| Compound | Symmetry | System | Functional | Phonon thermal conductivity along the c axis at room temperature from r2SCAN Boltzmann transport calculations [W/(m K)] | measured |
|---|---|---|---|---|---|
| CaMgZnAs2 (calcium magnesium zinc arsenide) | No. 156 | temperature: 300 | r2SCAN+rVV10 | 3.74 | - |
| Sr2SiS4 | No. 4 | temperature: 300 | r2SCAN+rVV10 | 0.66 | - |
| InGeTe3 | No. 148 | temperature: 300 | r2SCAN+rVV10 | 0.72 | thermal conductivity = 1.083 W/(m K) (polycrystal, 300 K, less the electrons' part, total conductivity less the Wiedemann-Franz electronic part) |
| CdIn4P4S | No. 160 | temperature: 300, grain: 20 | r2SCAN+rVV10 | 15.76 | - |
| SiPN3 | No. 9 | temperature: 300 | r²SCAN | 119.62 | - |
| Cd2ZnSe3 (cadmium zinc selenide) | No. 36 | temperature: 300 | r2SCAN+rVV10 | 4.65 | Cd2ZnSe3 (alloy, P63mc): thermal conductivity = 2.449 W/(m K) (295 K, photopyroelectric diffusivity and effusivity) |
| YAB (yttrium aluminum borate) | No. 155 | temperature: 300, grain: 20 | r²SCAN | 11.24 | thermal conductivity = 11.591 W/(m K) (single crystal, along c) |
| AgCdGaTe3 (silver cadmium gallium telluride) | No. 122 | temperature: 300 | r²SCAN | 1.64 | - |
| HgMoO4 (mercury(II) molybdate) | No. 13 | temperature: 300 | r²SCAN | 2.84 | - |
| CdGaSbTe | No. 31 | temperature: 300 | r2SCAN+rVV10 | 5.20 | - |
| LaTaN3 (lanthanum tantalum nitride) | No. 12 | temperature: 300, grain: 20 | r²SCAN | 7.85 | - |
| WTe3O12 | R-3 | temperature: 300 | r2SCAN+rVV10 | 43.97 | - |
| Sc2SeS2 | No. 70 | temperature: 300 | r²SCAN | 4.79 | - |
| MgCdSn2P4 (magnesium cadmium tin phosphide) | No. 82 | temperature: 300 | r2SCAN+rVV10 | 14.53 | - |
| Cd3BeTe4 (cadmium beryllium telluride) | No. 121 | temperature: 300, grain: 20 | r2SCAN+rVV10 | 3.51 | - |
| ZnIn2O4 (zinc indate) | No. 91 | temperature: 300 | r²SCAN | 10.44 | - |
| LiNbO3-type magnesium metastannate | - | temperature: 300, grain: 20 | r²SCAN | 20.51 | MgSnO3 (phase not stated): thermal conductivity = 0.0808 W/(cm K) (321.7 K, bulk density 5.18 g/cm3, water absorption 0.26%) |
| SnGe2O6 | No. 136 | temperature: 300 | r²SCAN | 28.07 | - |
| In2Ga4O9 (indium gallium oxide) | No. 12 | temperature: 300 | r²SCAN | 11.24 | - |
| HfSnO4 (hafnium tin oxide) | No. 13 | temperature: 300 | r²SCAN | 18.41 | - |
| boron trioxide-II | - | temperature: 300 | r²SCAN | 113.21 | B2O3 (amorphous): thermal conductivity = 0.58 W/(m K) (300 K) |
| Ge2Te3 | No. 12 | temperature: 300, grain: 20 | r2SCAN+rVV10 | 0.34 | - |
| ScAlCO | No. 166 | temperature: 300, grain: 20 | r²SCAN | 16.88 | - |
| ordered Cd0.8Zn0.2Se | No. 82 | temperature: 300 | r²SCAN | 4.63 | - |
| Al2WO6 (aluminum tungsten oxide) | No. 136 | temperature: 300 | r²SCAN | 12.35 | - |
| Zn3BeS4 (zinc beryllium sulfide) | No. 121 | temperature: 300 | r²SCAN | 19.68 | - |
| CuGaTeS | No. 9 | temperature: 300 | r2SCAN+rVV10 | 9.47 | - |
| Sr2GaSbO6 | No. 148 | temperature: 300 | r²SCAN | 2.98 | - |
| Mg2Cd2Te3Se | No. 8 | temperature: 300 | r2SCAN+rVV10 | 4.02 | - |
| Ba2S3 | P21/c | temperature: 300, grain: 20 | r²SCAN | 0.79 | - |
| CdGaAsS | No. 29 | temperature: 300 | r²SCAN | 8.96 | - |
| InGaAl2O6 (indium gallium aluminum oxide) | No. 15 | temperature: 300, grain: 1 | r²SCAN | 7.46 | - |